{"formula": "In2MnMgF6", "sg": "Fm-3m", "xc": "PBEsol", "volume [A^3/atom]": 14.2}
{"formula": "MgZnSe2", "sg": "P3m1", "case": "-1% uniaxial strain along [0001]", "xc": "PBEsol", "calculated band gap [eV]": 1.59}
{"formula": "TiZnRhGa", "sg": "No. 119", "xc": "PET-OMAD-S (machine-learned potential)", "remark": "doubtful: the cell is unstable against strain in DFT", "C11 [GPa]": 229.7, "C12 [GPa]": 77.20, "C13 [GPa]": 152.1, "C33 [GPa]": 164.8, "C44 [GPa]": 73.98}
{"formula": "ordered Mg0.25Cd0.75", "sg": "No. 139", "xc": "r²SCAN+D3(BJ)", "average DOS within approximately ±0.2 eV of the Fermi level [states/eV per atom]": 0.344}
{"formula": "LaRhSi", "sg": "P4/nmm", "xc": "HSE06", "remark": "doubtful: it relaxed to a cell whose proportions differ from the given one's by over 8%", "minimum optical phonon frequency ω_min at the Γ point (imaginary modes negative) [1/cm]": 105.1}
{"formula": "rock-salt NaBr", "xc": "AM05", "volume [A^3/atom]": 27.4, "experiment": "volume = 26.64 Å³/atom (diffraction)"}
{"formula": "Tl2Ga2SSe3", "sg": "No. 160", "xc": "HSE06+D3(BJ)", "calculated band gap [eV]": 0.71}
{"formula": "RuPt3", "sg": "No. 47", "xc": "PET-MAD-S 1.6 (machine-learned potential)", "E_form [eV/atom]": 0.03}
{"formula": "KSnFI2", "sg": "P21/m", "case": "-1.5% biaxial strain in the (001) plane", "xc": "GW (G₀W₀@r²SCAN)", "calculated lowest direct bandgap [eV]": 4.133}
{"formula": "ordered In0.25Al0.75P", "sg": "No. 115", "xc": "WC", "calculated lowest direct bandgap [eV]": 1.465}
{"formula": "Ca8N2P2TeSe", "sg": "No. 38", "xc": "LDA", "volume [A^3/atom]": 22.3}
{"formula": "Co2NiSi3P6", "sg": "C2", "case": "-2.4% biaxial strain in the (010) plane", "xc": "PBEsol+DMFT", "calculated band gap [eV]": 0.00}
{"formula": "CuY2S3", "sg": "No. 164", "xc": "r2SCAN", "density ρ [g/cm³]": 4.731, "avg. NN distance rNN [angstrom]": 2.679, "a [angstrom]": 3.876, "c lattice constant [angstrom]": 9.106, "average distance from the Cu site to its 6 nearest neighbors [angstrom]": 2.620}
{"formula": "stannite Cu2MnSnSe4", "sg": "No. 121", "case": "+1% equibiaxial strain in (001)", "xc": "HSE06", "remark": "doubtful", "calculated band gap [eV]": 0.72, "experiment": "unstrained Cu2MnSnSe4 (kesterite, I-4): band gap = 0.88 eV (direct)"}
{"formula": "CSe", "sg": "No. 62", "xc": "r²SCAN+D3(BJ)", "volume [A^3/atom]": 27.2}
{"formula": "tetragonal PbTiO3", "sg": "P4mm", "case": "-2.4% uniaxial strain along [100]", "xc": "SevenNet-0 (machine-learned potential)", "total energy per atom referenced to zero strain [meV per atom]": 2.686, "uniaxial stress (+ tensile, − compressive) [GPa]": -2.445}
{"formula": "CdZn4SeTe4", "sg": "No. 160", "case": "-1.2% equibiaxial strain in (10-10)", "xc": "HISS", "calculated band gap [eV]": 1.59}
{"formula": "zircon-type BNbO4", "xc": "r2SCAN", "volume [A^3/atom]": 8.9, "experiment": "volume = 8.81 Å³/atom (diffraction)"}
{"formula": "Ti2MnRu", "sg": "No. 225", "xc": "LDA", "volume [A^3/atom]": 13.1}
{"formula": "Cs3La3S3Te2Se", "sg": "No. 8", "xc": "HSE06", "remark": "doubtful", "electron band mass [m_e]": 0.53}
{"formula": "Al4BP5", "sg": "R3m", "xc": "HSE06", "calculated lowest direct bandgap [eV]": 1.882, "hole effective mass (harmonic mean over directions) [m_e]": 0.352}
{"formula": "YRu2Sb2", "sg": "No. 139", "xc": "PBEsol+SOC", "average DOS within approximately ±0.2 eV of the Fermi level [states/eV per atom]": 0.477}
{"formula": "Sn3MnO", "sg": "No. 221", "xc": "HSE06", "volume [A^3/atom]": 21.2}
{"formula": "TlGaS2", "sg": "No. 140", "xc": "PBEsol+D3", "calculated band gap [eV]": 0.00, "experiment": "TlGaS2 (C2/c): band gap = 2.45 eV (direct)"}
{"formula": "W2Nb2CN3", "sg": "Amm2", "xc": "PBEsol", "E_form [eV/atom]": -0.83}
{"formula": "Ba2Sr2As2O", "sg": "No. 139", "xc": "HSE06", "calculated lowest direct bandgap [eV]": 1.190}
{"formula": "ScBiSe2Cl2", "sg": "No. 8", "xc": "r²SCAN+D3(BJ)-ATM", "E_form [eV/atom]": -1.50}
{"formula": "MgCdZnS3", "sg": "No. 160", "xc": "mBEEF", "remark": "doubtful: it includes the strain energy of another functional's geometry", "E_form [eV/atom]": -1.07}
{"formula": "NaCaP", "sg": "P4/nmm", "xc": "r2SCAN", "remark": "doubtful", "electron band mass [m_e]": 0.28}
{"formula": "Ca2GeO4", "sg": "No. 40", "xc": "rigid-ion Morse (force field)", "remark": "without LO-TO splitting", "highest-frequency Γ mode without LO–TO splitting [1/cm]": 865}
{"formula": "KPS", "sg": "No. 11", "xc": "HSE06", "calculated lowest direct bandgap [eV]": 1.195, "hole effective mass (harmonic mean over directions) [m_e]": 0.561}
{"formula": "NbTaC2", "sg": "R-3m", "xc": "r2SCAN", "density ρ [g/cm³]": 11.06, "avg. NN distance rNN [angstrom]": 2.230, "a [angstrom]": 3.161, "c lattice constant [angstrom]": 15.51, "average distance from the Nb site to its 6 nearest neighbors [angstrom]": 2.250}